Q: What does SevenNet-0 (machine-learned potential) give for Mg3Pd [No. 194]?
A: The cell volume per atom is 20 Å³/atom.
Measurements on Mg3Pd (P63cm) find a volume of 19.39 Å³/atom (293 K, diffraction).

Q: What does MACE-MPA-0 (machine-learned potential) give for FeGa3 [No. 136]?
A: The cell volume per atom is 16 Å³/atom.
In experiments on FeGa3 (P42/mnm), the volume is 16.07 Å³/atom (diffraction).

Q: What does r²SCAN give for Ti4AuC2As [P-6m2]?
A: The cell volume per atom is 14 Å³/atom.

Q: What does PET-OMAD-S (machine-learned potential) give for RuPt8 [I4/mmm]?
A: The cell volume per atom is 15 Å³/atom.

Task: estimate the r²SCAN result for NbTa4Mo [P-1].
Answer: cell volume per atom 18 Å³/atom

Q: What does GGA-PBEsol give for Sc6IrRh3Cu2 [No. 8]?
A: The cell volume per atom is 16 Å³/atom.

Task: estimate the MACE-MPA-0 (machine-learned potential) result for Mg7Pd2Ag [No. 156].
Answer: cell volume per atom 21 Å³/atom

Task: estimate the MACE-MPA-0+D3(BJ) (machine-learned potential) result for Ca4Al3GaAs4O4 [No. 8].
Answer: cell volume per atom 18 Å³/atom